crystal  space group  system  theory  remark  result  observed
monoclinic K2SnGeCl6  Pm  -  PET-MAD-S 1.6 (machine-learned potential)  -  formation energy per atom -1.55 eV/atom  -
cubic GeTe  Fm-3m  +3% biaxial strain in the (001) plane  GGA-PBEsol  -  average in-plane stress (σxx + σyy)/2 (tensile > 0) 4.216 GPa  -
HP3-SiS2  -  +0.8% biaxial strain in the (001) plane  GGA-PBE  -  strain energy Es 0.157 meV atom⁻¹; average in-plane stress (σxx + σyy)/2 (tensile > 0) 0.199 GPa  -
cubic PbTe  Fm-3m  at 4 GPa  r²SCAN  -  K0 59 GPa  PbTe (Fm-3m) at ambient pressure: bulk modulus 39.8 GPa
Pb2BiTaO6  R-3  -  r²SCAN  -  volume per atom 15.1 A^3/atom  -
cubic TaGe  Fm-3m  on the lattice of HfGe  GGA-PBEsol  -  DOS within ~0.2 eV of EF 0.677 states/eV per atom; Voigt–Reuss–Hill shear modulus 51.09 GPa; isotropic Young's modulus in the Voigt–Reuss–Hill (VRH) scheme 131.9 GPa; second-order elastic constant C11 256.4 GPa; second-order elastic constant C12 29.17 GPa; second-order elastic constant C44 27.93 GPa  -
orthorhombic PbSe  Cmcm  at 2 GPa  LDA  doubtful: the k-points may have missed a band edge, or a crossing of bands  calculated Eg 0.56 eV  PbSe (Fm-3m) at ambient pressure: band gap 0.27 eV (powder, diffuse reflectance)
hexagonal GaBNP  P-6m2  -0.5% biaxial strain in the (0001) plane  HSE06@PBE  -  calculated minimum direct band gap 1.313 eV  -